When the (11$\bar{2}$0) surface plane of ZnCd (space group P$\bar{6}$m2) (5.8-Å-thick slab) is calculated with revPBE, the work function is 3.4 eV.
We ran PBEsol on the (010) surface plane of Nb$_2$Ta$_2$HfC$_5$ (space group Imm2) (9.0-Å-thick slab) and found that its work function is 3.6 eV.
When the (100) surface plane of NiRuGeSi (space group P2$_1$) (9.4-Å-thick slab) is calculated with vdW-DF, the work function is 4.2 eV.
We ran PBE on the (11$\bar{2}$0) surface plane of RuZrN$_2$ (space group R$\bar{3}$m) (9.9-Å-thick slab) and found that its work function is 4.0 eV.
We ran PBEsol on a (111) film of Pd (about 13 Å thick, with Ru for the outermost Pd) and found that its work function is 5.4 eV.
We ran r²SCAN on a 2D sheet of graphite (C) (space group P6$_3$/mmc) (thickness of 3 layers) (remark: doubtful) and found that its work function is 4.3 eV. In experiments on C (graphene monolayer, P63/mmc), the work function is 4.4 eV (monolayer, UPS).
When the (010) surface plane of MoW$_2$ (space group Cmmm) (4.8-Å-thick slab) is calculated with PBE, the work function is 4.1 eV.
When a 2D sheet of WNbS$_2$Se$_2$ (space group Cm) (thickness of 2 layers) is calculated with r²SCAN+D3(BJ)-ATM (remark: doubtful), the work function is 6.0 eV.
We ran LDA on the (110) surface plane of NbC (space group F$\bar{4}$3m) (8.6-Å-thick slab) and found that its work function is 4.0 eV. In the lab, NbC (Fm-3m) shows a work function of 3.8 eV.
When the (11-20) surface of AgCuZn3 (space group P3m1) (4.2 Å film) is calculated with LDA, the work function is 4.2 eV.
We ran r²SCAN on the (010) surface of WMo3 (space group Immm) (6.7 Å film) and found that its work function is 4.8 eV.
We ran PBEsol on the (010) surface plane of TiZrSiGe (space group P2$_1$/m) (7.4-Å-thick slab) and found that its work function is 3.8 eV.
When the (001) surface of MnFe2Ni3 (space group P2/m) (18.2 Å film) is calculated with PBEsol, the work function is 5.0 eV.
We ran PBEsol on a sheet of TaSe2 and found that its work function is 5.4 eV.
When the (100) surface of LaRhSi3 (space group I4mm) (8.6 Å film) is calculated with PBE, the work function is 4.0 eV.
We ran PBE on the (010) surface plane of CdNiPt$_2$ (space group C2/m) (6.9-Å-thick slab) and found that its work function is 4.4 eV.
We ran PBEsol on the (110) surface plane of TaTe$_4$ (space group P4/mcc) (9.2-Å-thick slab) and found that its work function is 4.1 eV.
We ran r²SCAN on the (11$\bar{2}$0) surface plane of ZrBeB (space group P$\bar{6}$m2) (5.1-Å-thick slab) and found that its work function is 3.9 eV.
When a (110)-oriented film of Al$_2$NiRu (approximately 10 Å thick, with Ti on the outermost Al sites) is calculated with r²SCAN, the work function is 4.8 eV.
We ran r²SCAN on neutral Sn$_\text{Pb}$ in a sheet of PbSi$_3$C$_3$Sn (32-atom host supercell) (remark: doubtful) and found that its work function is 4.1 eV.
We ran PBEsol on a (10-10) film of Hf (about 11 Å thick) and found that its work function is 4.0 eV.
We ran r²SCAN+rVV10 on a 2D sheet of VPBr (space group P6$_3$mc) (thickness of 2 layers) (remark: doubtful) and found that its work function is 5.5 eV.
We ran rev-vdW-DF2+U on the (111) surface of GdPt3 (space group Pm-3m) (11.8 Å film) and found that its work function is 4.5 eV.
When a 2D sheet of HgSnSeTe (space group R3m) (thickness of 2 layers) is calculated with PBE+D3(BJ) (remark: doubtful), the work function is 4.5 eV.
We ran LDA on a 2D sheet of W$_2$NbS$_4$Se$_2$ (space group Cm) (1-layer) (remark: doubtful) and found that its work function is 6.0 eV.
We ran LDA on a (001)-oriented film of Bi$_2$GaIn (approximately 15 Å thick, with As on the outermost Bi sites) and found that its work function is 5.1 eV.
We ran PBEsol on a (001)-oriented film of TiSi$_2$ (approximately 7 Å thick, with Al on the outermost Si sites) and found that its work function is 4.5 eV.
We ran PBEsol on the (111) surface plane of L12 PdFe$_3$ (4.3-Å-thick slab) and found that its work function is 4.7 eV.
We ran LDA on the (110) surface plane of cubic BAs (space group F$\bar{4}$3m) (5.1-Å-thick slab) and found that its work function is 5.6 eV.
We ran WC on the (001) surface plane of FeB-type HfSi (space group Pnma) (13.0-Å-thick slab) and found that its work function is 4.2 eV.
We ran optB88-vdW on the (100) surface plane of TiTa$_2$C$_3$ (space group C2/m) (19.8-Å-thick slab) and found that its work function is 4.0 eV.
We ran PBEsol on the (110) surface plane of GaAg$_2$Li (space group Fm$\bar{3}$m) (4.4-Å-thick slab) and found that its work function is 3.8 eV.